Computed values

- Zr2S2SeTe (P3m1, no. 156): r2SCAN+rVV10 density of states within about 0.2 eV of the Fermi energy 0.224 states/eV per atom
- TaAl3 (Pm-3m): hybrid DFT (HSE06) density of states within about 0.2 eV of the Fermi energy 0.474 states/eV per atom, mean Fermi velocity ⟨vF⟩ 6.172 10⁵ m/s
- intermetallic CaIrSn (P4/nmm, no. 129): hybrid DFT (HSE06) density of states within about 0.2 eV of the Fermi energy 0.380 states/eV per atom
- intermetallic YCu2Sn (Fm-3m, no. 225): r2SCAN+SOC density of states within about 0.2 eV of the Fermi energy 0.256 states/eV per atom, mean Fermi velocity ⟨vF⟩ 9.581 10⁵ m/s
- Zr2Ta3Ir (R-3m): DFT (r2SCAN) density of states within about 0.2 eV of the Fermi energy 0.389 states/eV per atom, directionally averaged bare plasma frequency 3.516 eV, ħω_p,ab 3.272 eV, bare c-axis plasma frequency ωp,c 3.959 eV, (ρλ)_avg over directions 21.27 10⁻¹⁶ Ω m², basal-plane ρλ 24.68 10⁻¹⁶ Ω m²
- zirconium niobium gold nitride Zr2NbAuN (P4/mmm, no. 123): DFT (r2SCAN) density of states within about 0.2 eV of the Fermi energy 0.521 states/eV per atom
- tantalum tungsten molybdenum phosphide TaWMo2P4 (Amm2, no. 38): hybrid DFT (HSE06) density of states within about 0.2 eV of the Fermi energy 0.266 states/eV per atom
- Mo (Im-3m), +1.6% biaxial strain in the (110) plane, other dimensions held: r2SCAN+D3(BJ) density of states within about 0.2 eV of the Fermi energy 0.574 states/eV per atom, mean Fermi velocity ⟨vF⟩ 8.105 10⁵ m/s, directionally averaged bare plasma frequency 8.467 eV, (ρλ)_avg over directions 6.400 10⁻¹⁶ Ω m², elastic strain energy 15.19 meV per atom, mean in-plane normal stress in the tension-positive convention 9.468 GPa; vs experiment: Mo (Im-3m): product of resistivity and mean free path 6.2 10⁻¹⁶ Ω m² (film, 295 K, by Fuchs' model, Fuchs-Sondheimer fit of resistivity against thickness); unstrained Mo (Im-3m): plasma energy 7.5 eV